| Crystal | Symmetry | System | experiment | Theory | Remark | Result |
|---|---|---|---|---|---|---|
| MoSSe | - | sheet, +1% biaxial strain in its plane | - | HSE06@PBE | - | computed VBM–CBM gap 1.92 eV |
| orthorhombic HfTi$_{7}$Si$_{8}$ | Pmmm, no. 47 | - | - | PET-MAD-S 1.6 (machine-learned potential) | - | mean atomic volume 14.9 Å3/atom |
| MoS$_{2}$ | - | sheet, +1.2% biaxial strain in its plane | - | GGA-PBEsol | - | average distance from each atom to its closest neighbor 2.399 Å; thickness between the outermost atoms 3.092 Å; minimum first-shell distance around S 2.399 Å; longest S–neighbour distance in the first coordination sphere 2.399 Å |
| rhombohedral GeSi$_{5}$N$_{8}$ | R$\bar{3}$m, no. 166 | - | - | HSE06@PBE | - | computed VBM–CBM gap 3.63 eV |
| monoclinic TaMo$_{7}$ | C2/m, no. 12 | at 16 GPa | - | GGA-PBE | - | computed VBM–CBM gap 0.00 eV |
| tetragonal MgLaAlO$_{4}$ | I4mm, no. 107 | - | - | mBJ | - | hole conductivity effective mass (directional harmonic mean) 2.323 m0 |
| tetragonal HfTiO$_{4}$ | I$\bar{4}$m2, no. 119 | - | - | HSE | - | computed minimum direct band gap 4.074 eV |
| Hf2SnSiO8 | I-4m2 | +2.4% uniaxial strain along [110], other dimensions held | - | GGA-PBE | - | effective mass of electrons 0.54 m0 |
| triclinic Zr$_{3}$Se$_{2}$S$_{4}$ | P$\bar{1}$, no. 2 | -0.5% biaxial strain in the (001) plane | - | CHGNet 0.3.0+D3(BJ) (machine-learned potential) | - | mean atomic volume 23.2 Å3/atom |
| trigonal Ta$_{4}$NbVC$_{2}$N$_{4}$ | P3m1, no. 156 | - | - | GGA-PBEsol | doubtful: it includes the strain energy of another functional's geometry | formation energy from the elements -0.96 eV/atom |
| cubic PbSnO$_{3}$ | Pm$\bar{3}$m, no. 221 | on the lattice of PbTiO3 | - | MACE-MPA-0 (machine-learned potential) | - | shear modulus (VRH average) 105.8 GPa; VRH Young's modulus 277.5 GPa; elastic modulus C$_{11}$ 427.1 GPa; elastic modulus C$_{12}$ 155.1 GPa; elastic modulus C$_{44}$ 89.34 GPa; Voigt-Reuss-Hill Poisson ratio ν$_{VRH}$ 0.312 |
| 1T-TiSe2 | P-3m1 | -0.5% biaxial strain in the (0001) plane | - | r²SCAN | - | density of states within about 0.2 eV of the Fermi energy 0.248 states/eV per atom; avg. Fermi velocity v$_{F}$ 4.078 10⁵ m/s |
| rutile VO2 | P42/mnm | +1% uniaxial strain along [001] | unstrained VO2 (P42/mnm): volume 9.77 Å³/atom (diffraction) | PET-OMat-S (machine-learned potential) | doubtful: it relaxed to a cell whose proportions differ from the given one's by over 8% | mean atomic volume 10.3 Å3/atom |
| monoclinic Na$_{3}$Ag$_{2}$Cl$_{5}$ | C2/m, no. 12 | +1.5% uniaxial strain along [001] | - | GGA-PBE | - | mean atomic volume 22.7 Å3/atom |
| tetragonal PbPt$_{2}$S$_{2}$Te | P$\bar{4}$m2, no. 115 | -0.8% biaxial strain in the (100) plane | - | PET-OMAD-S (machine-learned potential) | - | mean atomic volume 23.7 Å3/atom |
| VPtS$_{2}$Se$_{2}$ | - | sheet | - | GGA-PBEsol | - | average distance from each atom to its closest neighbor 2.410 Å; thickness between the outermost atoms 3.033 Å; a 3.404 Å; unit-cell parameter b 6.037 Å; avg. NN distance at the V site (6 neighbors) 2.453 Å |